Computed values

According to r2SCAN, K6ZnSe4 (P6_3mc) (at 1 GPa) has a hole mass (harmonic mean over directions) of 1.130 m_e. According to r2SCAN, α2-Ti3Ga (-1.5% strain applied along the [11-20] axis) has a lattice constant a of 5.695 Å, a lattice constant c of 4.627 Å, a density of 5.514 g/cm³, a mean distance to the nearest neighbour of 2.767 Å, a shortest distance from Ti to its first shell of neighbours of 2.753 Å and a longest distance from Ti to its first shell of neighbours of 2.934 Å. Experiment gives unstrained Ti3Ga (D0_19 (Ni3Sn type), P63/mmc) a = 5.741 Å. According to PBE+D3(BJ), Al2AsPO8 (P222) (-1.6% isotropic strain within the (100) plane) has a lattice constant a of 4.807 Å, a lattice constant b of 4.971 Å, a lattice constant c of 7.123 Å, a density of 2.808 g/cm³, a mean distance to the nearest neighbour of 1.681 Å and a shortest distance from P to its first shell of neighbours of 1.571 Å. According to PBE0@PBE, SnGeSi2O8 (Immm) has a calculated smallest direct gap of 5.145 eV. At the PBE0@PBE level, K2TaNbO6 (R3m) (+2.25% isotropic strain within the (0001) plane) shows a calculated band gap of 4.98 eV. Experiment gives unstrained KTa0.5Nb0.5O3 (alloy) a band gap of 3.6 eV. At the PET-OMat-S (machine-learned potential) level, Sc7AlN8 (C2/m) shows a formation energy of -1.84 eV/atom. According to PBEsol, L11 PtCu (R-3m) has a density of 15.94 g/cm³, a mean distance to the nearest neighbour of 2.638 Å, a lattice constant a of 2.704 Å, a lattice constant c of 12.76 Å and a mean distance from the Pt site to its 12 nearest neighbours of 2.671 Å. In the lab, it shows a = 2.7, c = 12.9 Å (L1_1 (rhombohedral, ordered)). In the lab, PtCu (hongshiite, R-3m) shows a density of 15.63 g/cm³. At the SevenNet-l3i5 (machine-learned potential) level, Fe2Co2N (P4/mmm) shows a volume of 10.3 Å³/atom. At the PBEsol level, B4 zinc oxide shows a shear modulus (Hill average) of 40.72 GPa, a Young's modulus (Hill average) of 111.7 GPa, an elastic constant C11 of 204.4 GPa, an elastic constant C12 of 124.1 GPa and an elastic constant C13 of 110.2 GPa. In the lab, it shows a shear modulus of 44.2 GPa (zincite, polycrystal, 298 K, 99% dense, ultrasonic interferometry), a Young's modulus of 125 GPa (polycrystal, 298 K), a C11 of 207 GPa (hexagonal, single crystal, 293 K, ultrasonic), a C12 of 121.1 GPa (zincite, single crystal, 298 K) and a C13 of 101.3 GPa (hexagonal, single crystal, 293 K, ultrasonic). At the PBEsol level, Ti2TaVO8 (Pmm2) (+3% shear strain between [100] and [001]) shows a net magnetic moment of 0.13 μB/atom. According to PBEsol, sodium niobate (Amm2) (-1% strain applied along the [010] axis) has a volume of 12.3 Å³/atom. In the lab, unstrained NaNbO3 (Pbcm) shows a volume of 11.89 Å³/atom (diffraction). According to optB88-vdW, CdMn2GeO6 (P-3m1) (in the CdMn2SiO6 lattice) has a net magnetic moment of 0.77 μB/atom. According to PBEsol, CsRbSn2Cl6 (P4/mmm) (at 4 GPa) has a lattice constant a of 5.281 Å, a lattice constant c of 10.57 Å, a density of 3.766 g/cm³, a mean distance to the nearest neighbour of 2.853 Å, a shortest distance from Rb to its first shell of neighbours of 3.690 Å and a longest distance from Rb to its first shell of neighbours of 3.734 Å. According to SevenNet-0 (machine-learned potential), calcium nitride bromide (R-3m) (+2.25% isotropic strain within the (0001) plane) has an energy relative to the unstrained cell of 7.880 meV/atom and a mean in-plane stress, positive in tension of 2.550 GPa. At the vdW-DF-cx level, Co4InBi (P-6m2) shows a net magnetic moment of 0.56 μB/atom. At the PBEsol level, AgAlSSe (R3m) (-3% biaxial strain in the (0001) plane) shows a lowest optical phonon at the zone centre (negative if imaginary) of 33.42 cm⁻¹. According to MACE-MPA-0 (machine-learned potential), Mn2SiB (Pmn2_1) has a lowest optical phonon at the zone centre (negative if imaginary) of 147.3 cm⁻¹. At the PBE level, Ga5AlN6 (P31m) shows a static dielectric constant of 10.5. According to PBEsol, Pb2SSe (R-3m) (in the Sn2SSe lattice) has a bulk modulus of 79 GPa. At the PET-OMat-S (machine-learned potential) level, IrCo (Pm) (-3% isotropic strain within the (010) plane) shows a volume of 12.3 Å³/atom. At the PET-OMat-S (machine-learned potential) level, hafnium titanate (Pc) (+0.75% strain applied along the [001] axis) shows a volume of 11.0 Å³/atom. According to HSE06@PBE, HfZr3Se8 (P-42m) has a calculated band gap of 1.52 eV. At the MACE-MPA-0 (machine-learned potential) level, CdPbO3 (Pm-3m) shows a bulk modulus of 97 GPa. At the PBEsol level, CdMgSe2 (P3m1) shows a density of 4.506 g/cm³, a mean distance to the nearest neighbour of 2.591 Å, a lattice constant a of 4.263 Å, a lattice constant c of 6.901 Å and a mean distance from the Mg site to its 4 nearest neighbours of 2.580 Å. According to PET-OMat-S (machine-learned potential), Co7Ge2Si2 (P3m1) (+2% isotropic strain within the (10-10) plane) has an energy relative to the unstrained cell of 6.639 meV/atom and a mean in-plane stress, positive in tension of 4.390 GPa. According to r2SCAN, Ag2Mn3NbO8 (C2/m) has a calculated gap between filled and empty bands at the mesh's k-points, which can be wider than the band gap (0 if under 0.1 eV) of 0.00 eV. At the MACE-MPA-0 (machine-learned potential) level, Pb2HfZrO6 (Pmm2) shows a lowest optical phonon at the zone centre (negative if imaginary) of -58.05 cm⁻¹. At the SevenNet-l3i5 (machine-learned potential) level, Y2FeAlO6 (Fm-3m) shows a volume of 10.8 Å³/atom. According to MACE-MPA-0+D3(BJ) (machine-learned potential), Be3Cd2Zn2S7 (R3m) has an elastic constant C44 of 22.48 GPa, a Poisson's ratio (Hill average) of 0.332, a longitudinal speed of sound in a polycrystal of 5.494 km/s, a transverse speed of sound in a polycrystal of 2.753 km/s and an elastic Debye temperature of 348.0 K. According to AM05, CsCl-type cobalt aluminide has a volume of 11.3 Å³/atom. At the PBE level, RhCo (R-3m) shows a density of states within about 0.4 eV of the Fermi level of 1.433 states/eV per atom, a spin polarisation near the Fermi level of -28.54 % and a largest spin moment on one atom of 1.866 μB. At the GFN1-xTB (tight binding) level, Ga4Al2P5As (Pmm2) (-1% strain applied along the [010] axis) shows a volume of 22.1 Å³/atom.